{"formula": "Pb3O4", "sg": "Pbam", "case": "+1% biaxial strain in the (001) plane", "xc": "r²SCAN", "average electron effective mass [m0]": 0.55}
{"formula": "Ge1 Li1 Nb1 Ru1", "sg": "F-43m, no. 216", "case": "cell parameters taken from LiNbRuSi", "xc": "GGA-PBEsol", "mean nearest-neighbor separation [angstrom]": 2.591, "mean Ge-site bond distance (CN = 8) [angstrom]": 2.591}
{"formula": "Ag3 La3 Sb4", "sg": "I-43d, no. 220", "case": "cell parameters taken from La3Au3Sb4", "xc": "evGW@r2SCAN", "computed direct band gap [eV]": 1.027}
{"formula": "YbMnSb2", "sg": "P4/nmm", "case": "spins parallel", "xc": "GGA-PBEsol", "remark": "4f moments left out", "density of electronic states g(E) within roughly 0.4 eV on either side of the Fermi level [states/eV per atom]": 0.678, "electron spin polarization in an energy window around EF [%]": -11.16, "largest atomic spin magnetic moment [μB]": 3.245, "observed": "YbMnSb2 (orthorhombic Pnma): ordered moment = 3.17 μB (single crystal, for Mn, single-crystal neutron diffraction)"}
{"formula": "Ni5Al7", "sg": "Amm2", "xc": "GGA-PBEsol", "density of electronic states g(E) within roughly 0.4 eV on either side of the Fermi level [states/eV per atom]": 0.443}
{"formula": "Ga4BAs4Sb", "sg": "R3m", "xc": "MACE-MPA-0 (machine-learned potential)", "E_form [eV atom⁻¹]": -0.1}
{"formula": "magnesium hexafluorostannate (MgSnF6)", "sg": "P-31c, no. 163", "xc": "HSE06", "threshold energy for strong absorption (10 per micrometer) [eV]": 8.131, "reflectance at 589 nm [%]": 2.635, "n(589 nm)": 1.387, "extinction coefficient at 589 nm": 0.000, "n(193 nm)": 1.476, "extinction coefficient at 193 nm": 0.000}
{"formula": "Au7Pt2", "sg": "P-31m", "xc": "EAM (force field)", "V/N [Å3/atom]": 17}
{"formula": "Se4 Sn2 Te2 Ti1", "sg": "C2/m, no. 12", "case": "-1% (001) biaxial strain", "xc": "SG4", "density of electronic states g(E) within roughly 0.2 eV on either side of the Fermi level [states/eV per atom]": 0.577}
{"formula": "metallic lithium (Li)", "sg": "I4/mmm, no. 139", "xc": "r²SCAN", "density of electronic states g(E) within roughly 0.4 eV on either side of the Fermi level [states/eV per atom]": 0.441, "shear modulus (VRH average) [GPa]": 4.24, "VRH-averaged elastic modulus E [GPa]": 11.48, "elastic stiffness coefficient c11 [GPa]": 27.23, "elastic stiffness coefficient c12 [GPa]": 1.51, "elastic stiffness coefficient c13 [GPa]": 10.57, "observed": "Li (bcc, Im-3m): Young's modulus = 11.5 GPa; Li (β (bcc, A2), Im-3m): shear modulus = 4.2 GPa"}
{"formula": "Co1 Ge1 Ru1 Zr1", "sg": "F-43m, no. 216", "xc": "PBEsol+SOC", "total magnetic moment per atom [μ_B/atom]": 0.2}
{"formula": "Ru3Ni5", "sg": "Cmmm", "xc": "GGA-PBEsol", "density of electronic states g(E) within roughly 0.2 eV on either side of the Fermi level [states/eV per atom]": 1.584}